Calculated properties

K2Cu2TiSe4 (C222); LDA (remark: doubtful: it includes the strain energy of another functional's geometry); energy of formation -0.9 eV per atom
Ca3CoC4 (C2/m); PBEsol; elastic Debye temperature 442.4 K
C6H3F3 (C2/c), at 3 GPa; HSE06+D3 (remark: doubtful); hole mass (harmonic mean over directions) 2.788 m_e
SrZn$_2$O$_3$ (Immm, orthorhombic); DD-RSH-CAM; calculated band gap 4.2 eV
RbHg$_2$InTe$_4$ (I222, orthorhombic); HSE06; volume 41 Å³ per atom
Sc$_2$H$_2$FBr$_3$ (P3m1, trigonal), shear strain of +6.75% between the [11-20] and [0001] directions; r²SCAN+D3(BJ); calculated smallest direct gap 3.265 eV
ZnTe (Pnma); PBEsol; mean electron mass 0.26 electron masses [measured: ZnTe (F-43m): electron mass 0.13 m_e]
Mg$_2$ZnO$_3$ (I4/mmm, tetragonal), (100) in-plane biaxial strain of +0.5%; MACE-MPA-0 (machine-learned potential); volume 10 Å³ per atom
RbCrI$_3$ (C2/m, monoclinic), spin-polarized, FM; HSE06; largest spin moment on one atom 3.745 μB
In2Al2PAs3 (Cmm2), +3% biaxial strain in the (001) plane; mBEEF; volume 26 Å³ per atom
CsGa$_5$S$_8$ (C2/m, monoclinic); r2SCAN (remark: doubtful); hole mass (harmonic mean over directions) 0.842 m_e
V3B2 (P4/mbm); HSE06; density of states within about 0.2 eV of the Fermi level 0.221 states/eV per atom